According to HSE06 hybrid DFT, tetragonal Ba2Mn3As2O2 (I-4m2, #119) (-3% uniaxial deformation along [110]) has a net spin moment of 0.54 μ_B/atom.

At the DFT (PBEsol) level, MnB4 (Immm) (spins alternating (001) planes) shows a net spin moment of 0.00 μ_B/atom.

According to DFT-LDA, KMoAl2F6 (Fm-3m) (on the lattice of KMoTl2F6) has a net spin moment of 0.30 μ_B/atom.

According to LAK, VTaO4 (I41md) has a net spin moment of 0.33 μ_B/atom.

According to DFT (PBEsol), trigonal Nd2O3 (P-3m1, #164) (biaxially strained by +1.5% in the (0001) plane) has a net spin moment of 1.20 μ_B/atom.

According to DFT (PBEsol), PtPdCo2 (C2/m) has a net spin moment of 1.07 μ_B/atom.

According to DFT (PBE), cubic CsMoO3 (Pm-3m, #221) (in the CsMoF3 lattice) has a net spin moment of 0.00 μ_B/atom.

At the PBE+U level, hexagonal GeMn4O7 (P6_3, #173) shows a net spin moment of 0.00 μ_B/atom.

Experiment gives unstrained Ni3Fe (Cu3Au type, Pm-3m) a saturation moment per atom of 1.2 μB (0 K, ordered state). According to DFT (PBE), L12 Ni3Fe (under biaxial strain of +2.4% in the (001) plane, other dimensions fixed) has a net spin moment of 1.20 μ_B/atom.

At the DFT (PBEsol) level, cubic FePtNi6 (Fm-3m, #225) (-1.5% uniaxial deformation along [111]) shows a net spin moment of 0.86 μ_B/atom.

In the lab, Fe3Al (Fm-3m) shows a saturation moment per atom of 1.3 μB. At the WC level, L12 Fe3Al (Pm-3m) (spins ferromagnetic) shows a net spin moment of 1.68 μ_B/atom.

At the r2SCAN meta-GGA level, Ba3ZnCrO6 (R-3c) shows a net spin moment of 0.00 μ_B/atom.

According to DFT (PBEsol), tetragonal MnFePtNi (P4mm, #99) (biaxially strained by -1.6% in the (110) plane) has a net spin moment of 1.83 μ_B/atom.

Experiment gives unstrained MnFe2Al (Fm-3m) a saturation moment per atom of 0.3425 μB (2 K, spontaneous magnetization). According to DFT-LDA, rhombohedral MnFe2Al (R-3m, #166) (under biaxial strain of +2% in the (11-20) plane, other dimensions fixed) has a net spin moment of 0.00 μ_B/atom.

In experiments on LaFeO3 (orthorhombic perovskite, Pnma), the saturation moment per atom is 0.0088 μB (single crystal, in a saturating field, weak ferromagnetic moment of canted antiferromagnet). At the DFT (PBE) level, rhombohedral LaFeO3 (R-3c, #167) (initialized in the R3c phase) shows a net spin moment of 0.64 μ_B/atom.

According to DFT (PBE), hexagonal CsTiBr3 (P6_3/mmc, #194) (+2% uniaxial deformation along [1-100]) has a net spin moment of 0.30 μ_B/atom.

According to r2SCAN meta-GGA, tetragonal Rb2Na4Mn2O5 (P4_2/mnm, #136) has a net spin moment of 0.00 μ_B/atom.

At the PBE+U level, tetragonal EuCu9Si4 (I4/mcm, #140) shows a net spin moment of 0.50 μ_B/atom.

According to LAK, FeSb (P63/mmc) (spins alternating (0001) planes) has a net spin moment of 0.00 μ_B/atom.

According to DFT (PBE), infinite-layer SrFeO2 (↑↓↑↓ spin stacking of (110) planes) has a net spin moment of 0.00 μ_B/atom.

At the r2SCAN meta-GGA level, monoclinic Sr2Hg3Mn7O14 (C2/m, #12) shows a net spin moment of 1.04 μ_B/atom.

At the r2SCAN meta-GGA level, monoclinic Cd2FeGaO5 (Cc, #9) shows a net spin moment of 0.00 μ_B/atom.

According to r2SCAN meta-GGA, PdFe2 (Immm) has a net spin moment of 2.08 μ_B/atom.

At the r2SCAN meta-GGA level, mawbyite (H2PbFe2As2O10) (↑↓↑↓ spin stacking of (110) planes) shows a net spin moment of 0.00 μ_B/atom.